{"formula": "Rb₂UO₄", "sg": "I4/mmm", "xc": "HSE06", "calculated minimum direct energy gap [eV]": 3.96}
{"formula": "Hg₄O₂BrF", "sg": "Cc", "xc": "HSE06", "calculated minimum direct energy gap [eV]": 2.83}
{"formula": "CsBaBr₃", "sg": "R3̄", "experimental value": "CsBaBr3 (phase not stated): density = 3.8 g/cm³ (single crystal, Eu-doped)", "xc": "HSEsol", "calculated minimum direct energy gap [eV]": 5.70, "crystal density [g cm⁻³]": 3.56, "signed distance to the hull of all other phases (positive above) [meV per atom]": 48}
{"formula": "Cs₂NaPdCl₆", "sg": "I4/mmm", "xc": "HSE06", "calculated minimum direct energy gap [eV]": 1.45}
{"formula": "NaInF4", "sg": "P2/c", "xc": "r²SCAN", "calculated minimum direct energy gap [eV]": 5.32}
{"formula": "chalcopyrite CuBSe₂", "xc": "HSE06", "calculated minimum direct energy gap [eV]": 2.40}
{"formula": "NaMnPd₂O₆", "sg": "C2/m", "xc": "HSE06", "calculated minimum direct energy gap [eV]": 2.57, "crystal density [g cm⁻³]": 4.81}
{"formula": "Cu2HgS2", "sg": "Amm2", "xc": "r²SCAN", "calculated minimum direct energy gap [eV]": 0.91}
{"formula": "ordered Rb₀.₄K₁.₆O", "sg": "I4/m", "xc": "HSE06", "calculated minimum direct energy gap [eV]": 3.07}
{"formula": "TlWF7", "sg": "R3", "xc": "HSE06", "calculated minimum direct energy gap [eV]": 4.69}
{"formula": "Na₂FeSiS₄", "sg": "I4̄", "xc": "HSE06", "calculated minimum direct energy gap [eV]": 3.45}
{"formula": "Ba4CoTi3O11", "sg": "Cmm2", "xc": "r²SCAN", "calculated minimum direct energy gap [eV]": 1.28}
{"formula": "Li₂MgSiO₄", "sg": "I4̄", "xc": "HSE06", "calculated minimum direct energy gap [eV]": 7.33}
{"formula": "NaLaTi₂O₆", "sg": "R32", "xc": "HSE06", "calculated minimum direct energy gap [eV]": 3.75}
{"formula": "Ac₂CrMoO₆", "sg": "P2₁/m", "xc": "r²SCAN+U", "calculated minimum direct energy gap [eV]": 2.19}
{"formula": "RbGeCl₃", "sg": "Pc", "experimental value": "RbGeCl3 (P21/m): optical gap = 3.9 eV (powder, UV-visible absorption edge)", "xc": "HSE06", "calculated minimum direct energy gap [eV]": 3.28}
{"formula": "CaMnSi₂O₆", "sg": "C2", "xc": "r²SCAN+U", "calculated minimum direct energy gap [eV]": 3.88}
{"formula": "CsSb2", "sg": "C2/m", "xc": "HSE06", "calculated minimum direct energy gap [eV]": 1.26}
{"formula": "LiMgAs", "sg": "F-43m", "xc": "HSE06", "calculated minimum direct energy gap [eV]": 2.50, "crystal density [g cm⁻³]": 3.01, "signed distance to the hull of all other phases (positive above) [meV per atom]": -86}
{"formula": "Be₆B₂O₉", "sg": "P1", "xc": "r²SCAN", "calculated minimum direct energy gap [eV]": 7.99}
{"formula": "BaO", "sg": "I4₁md", "experimental value": "BaO (NaCl type, Fm-3m): smallest direct gap = 3.98 eV (single crystal, 2 K, direct gap at X point); BaO (rock salt, Fm-3m): density = 6.001 g/cm³ (296 K, X-ray density)", "xc": "r²SCANh", "calculated minimum direct energy gap [eV]": 3.71, "crystal density [g cm⁻³]": 6.29}
{"formula": "chalcopyrite CdGeAs₂", "experimental value": "band gap = 0.57 eV", "xc": "HSE06", "calculated minimum direct energy gap [eV]": 0.44}
{"formula": "Mg2As2O5", "sg": "C2/c", "xc": "PBE", "calculated minimum direct energy gap [eV]": 4.41}
{"formula": "Li₂AuTaTe₄", "sg": "I222", "xc": "r²SCAN+rVV10", "calculated minimum direct energy gap [eV]": 1.74}
{"formula": "RbGeI3", "sg": "Pm-3m", "xc": "HSE06", "calculated minimum direct energy gap [eV]": 0.63}
{"formula": "Cu₃TeS₃Cl", "sg": "R3m", "xc": "PBE", "calculated minimum direct energy gap [eV]": 0.94}
{"formula": "alpha-Sr₃(PO₄)₂", "sg": "R3̄m", "xc": "r²SCAN+rVV10", "calculated minimum direct energy gap [eV]": 6.63}
{"formula": "LiLu2TaO6", "sg": "R3", "xc": "r²SCANh", "calculated minimum direct energy gap [eV]": 5.64, "crystal density [g cm⁻³]": 8.59}
{"formula": "Li₂AuCl₃", "sg": "C222", "xc": "HSE06", "calculated minimum direct energy gap [eV]": 3.35, "crystal density [g cm⁻³]": 3.71, "signed distance to the hull of all other phases (positive above) [meV per atom]": 31}
{"formula": "Tb₃BiO₆", "sg": "R3", "xc": "HSE06", "remark": "4f levels left out", "calculated minimum direct energy gap [eV]": 4.39}
{"formula": "IO2", "sg": "Fdd2", "xc": "HSE06", "calculated minimum direct energy gap [eV]": 3.28}
{"formula": "AgBiP2S6", "sg": "P-31c", "experimental value": "AgBiP2S6 (P-1): band gap = 1.7 eV (powder, 295 K, diffuse reflectance)", "xc": "HSE06", "calculated minimum direct energy gap [eV]": 2.83}